Simulation summary

crystal, symmetry, system, theory, remark, work function [eV], measured
Ru4Nb3Ta, "P4/mmm, no. 123", "(110) facet, 8.6 Å film", HSE06, -, 4.7, -
InAl8, I4/mmm, "(100) surface, 4.4 Å film", PBEsol, -, 4.3, -
HfGe, "Fm-3m, no. 225", "(001) facet, 16.1 Å film", r²SCAN, -, 4.4, -
Ni3Ti-type Pt3Ti, -, "(0001) facet, 4.5 Å film", vdW-DF3-opt1, -, 5.6, "Pt3Ti (Pm-3m): work function 5.02 eV (single crystal, (111) face, ultraviolet photoelectron spectroscopy)"
Mo2Ge3, C2/m, "(100) surface, 11.1 Å film", r²SCAN, -, 4.9, -
FeCoNi2, P-3m1, "(11-20) surface, 3.7 Å film", r2SCAN+rVV10, -, 4.2, -
Al2Pd4TiHf, "P-6m2, no. 187", "(11-20) facet, 10.6 Å film", vdW-DF3-opt1, -, 4.7, -
Al4Cr, "I4/m, no. 87", "(110) facet, 9.1 Å film", HISS, doubtful, 4.4, -
ScZr2Co, Pnma, "(100) surface, 6.2 Å film", r²SCAN, -, 3.5, -
ZnSc4, "I4/mmm, no. 139", "(101) facet, 6.4 Å film", HSE06, -, 2.8, -
PtSSe, -, "As substituting for Se (site 2 of 3) in a sheet, 1 in 9", HSE06, doubtful, 5.8, -
Zn2AuCa, -, "(010)-oriented film, about 10 Å thick (on the ordered crystal's own axes), with Mg for the outermost Ca", r²SCAN, -, 3.8, -
CoCuLuP2, "I-4m2, no. 119", "(100) facet, 7.5 Å film", LDA, -, 4.2, -
GaMg3, "R-3m, no. 166", "(10-11) facet, 10.4 Å film", r²SCAN, "doubtful: the cells may differ in a second way, such as a distortion that only some of them made, so their differences needn't come from the stated change", 3.7, -
NbTa6, "C2/m, no. 12", "(100) facet, 15.4 Å film", HSE06, -, 4.1, -
Sc2TeSe, "P-6m2, no. 187", "(11-20) facet, 9.7 Å film", HISS, -, 3.2, -